Computed values

[LDA] orthorhombic SnCdSSe (No. 25): electronic density of states near the Fermi level (within about 0.2 eV) = 0.249 states/eV per atom
[LDA] trigonal Al4AuCo3 (No. 156): electronic density of states near the Fermi level (within about 0.2 eV) = 0.855 states/eV per atom, spin polarisation near the Fermi level = -35.95 %, largest single-site spin moment (m_max) = 1.326 Bohr magnetons
[PBEsol] Ba4AsTe2I (I4/mmm), on the lattice of Ba4SbTe2I: me* = 0.33 m₀
[MS2] KPbTa2O6 (Fm-3m): volume per atom = 12.9 Å³/atom
[rev-vdW-DF2] trigonal Zr3SSe2Te3 (No. 156): electronic density of states near the Fermi level (within about 0.2 eV) = 0.274 states/eV per atom
[PET-OMat-S (machine-learned potential)] triclinic AuAgBaSiTe3Se (No. 1): wavenumber of the lowest-lying optical phonon at the Brillouin zone centre (negative if imaginary) = 23.65 cm-1
[r²SCAN] tetragonal Ni2TaSi2 (No. 139): electronic density of states near the Fermi level (within about 0.2 eV) = 0.449 states/eV per atom
[mTASK] Cs4Ag2AsBi (Amm2) (remark: doubtful): me* = 0.58 m₀
[r²SCAN] Ga5AlP3As3 (P3m1): me* = 0.13 m₀
[vdW-DF-cx] orthorhombic ordered K0.2Na0.8Cl (No. 71): volume per atom = 24.7 Å³/atom
[PBEsol] tetragonal ordered Mg0.5Cd0.25Zn0.25Te (No. 115): calculated bandgap energy = 1.45 eV
[OFR2] orthorhombic Sn4Ir (No. 68), uniaxially strained by +2% along [001]: calculated bandgap energy = 0.00 eV; vs experiment: unstrained Sn4Ir (I41/acd): band gap 0 eV (a metal, no gap)